L12 FeNi3 (Pm-3m)
functional: revPBE+D3
volume per atom: 10.7 Å3/atom
experiment: volume = 11.14 Å³/atom (diffraction)

Li₃N (P6/mmm, #191), r2SCAN-optimized structure
functional: RPA
cohesion energy: 2.71 eV per atom

ulexite (NaCaB₅O₆(OH)₆·5H₂O)
functional: r2SCAN
a-axis length: 6.611 angstrom
cell parameter along the b axis: 8.747 angstrom
c: 12.760 angstrom
unit-cell parameter α: 105.25 degrees
angle between the a and c axes: 90.35 degrees
lattice angle γ: 108.92 degrees

Zr₂Ga (I4/mcm, #140)
functional: optB86b-vdW
a-axis length: 6.666 angstrom
c: 5.411 angstrom
experiment: a = 6.712, c = 5.443 Å (CuAl2 type)

CrB-type NiB
functional: r2SCAN
cohesion energy: 5.67 eV per atom

Na₂Te (Fm-3m, #225)
functional: MS2
volume per atom: 31.8 Å3/atom
experiment: volume = 32.60 Å³/atom (diffraction)

tetragonal CsPb₂Br₅
functional: LDA
bulk modulus: 22 GPa
experiment: bulk modulus = 11.5 GPa (tetragonal layered, high-pressure diffraction)

zinc-blende ZnSe (F-43m)
functional: vdW-DF2
elastic stiffness c33: 66.5 GPa
elastic stiffness c44: 31.8 GPa
elastic stiffness c66: 31.8 GPa
experiment: C44 = 40.2 GPa (cubic)

CdGeP₂ chalcopyrite
functional: B3LYP
static relative permittivity: 13.0
experiment: static permittivity = 12.02 (chalcopyrite)

L12 LuPt₃
functional: optB88-vdW
a-axis length: 4.085 angstrom
experiment: a = 4.027 Å (X-ray powder diffraction)

chalcostibite CuSbS2 (Pnma)
functional: MS2
ΔHf: -0.22 eV per atom
experiment: formation enthalpy = -126.9 kJ/mol (powder, 298 K, EMF with a Cu+ solid electrolyte)

A15 Ti₃Ir
functional: optB88-vdW
net magnetization: 0.00 μ_B/atom